DFT results

## monoclinic barium titanium oxide (Pm)
GW (G0W0 from PBE) results
computed VBM–CBM gap: 3.58 eV
experimental value: BaTiO3 (P4mm): band gap 3.4 eV

## hexagonal manganese(II) telluride (P63/mmc)
WC results
average vF: 3.242 10⁵ m/s
highest spin magnetic moment among all atomic sites: 3.748 Bohr magnetons
experimental value: ordered moment 4.62 μB (for Mn, at 2 K, by neutron diffraction, on a single crystal)

## rhombohedral S1 Se1 Sn1 (R3m), at the lattice parameters of WSSe
PBE+D3(BJ) results
computed VBM–CBM gap: 0.00 eV
experimental value: S1 Se1 Sn1 (alloy, P-3m1): band gap 1.59 eV (nanostructure, diffuse reflectance)

## tetragonal erbium orthovanadate (I-4m2)
DFT-PBEsol results
density: 5.996 g/cm^3
avg. NN distance rNN: 1.907 Å
unit-cell parameter a: 3.871 Å
unit cell dimension c: 10.43 Å
mean distance between the vanadium site and the 6 closest atoms: 1.904 Å

## niobium disulphide, free-standing 2D crystal
DFT-PBE results
electron work function: 6.22 eV

## wurtzite zinc(II) selenide
DFT-PBE results
isotropic shear modulus μ (Hill approximation): 26.86 GPa
VRH-averaged elastic modulus E: 69.60 GPa
elastic tensor component C11: 94.82 GPa
elastic tensor component C12: 42.22 GPa
elastic tensor component C13: 31.29 GPa
experimental value: ZnSe (F-43m): shear modulus 29.1 GPa, Young's modulus 69 GPa

## orthorhombic As1 Ga1 P1 Tl1 (Pmm2)
PET-MAD-S 1.6 (machine-learned potential) results
mean atomic volume: 25.1 Å3/atom

## tetragonal Nb1 O6 Pb2 Zr1 (P4/mmm), Pmmm initial structure
DFT-PBEsol results
DOS near EF (about ±0.2 eV): 0.357 states/eV per atom
relative total energy (P4/mmm phase taken as zero): 0.00 meV/atom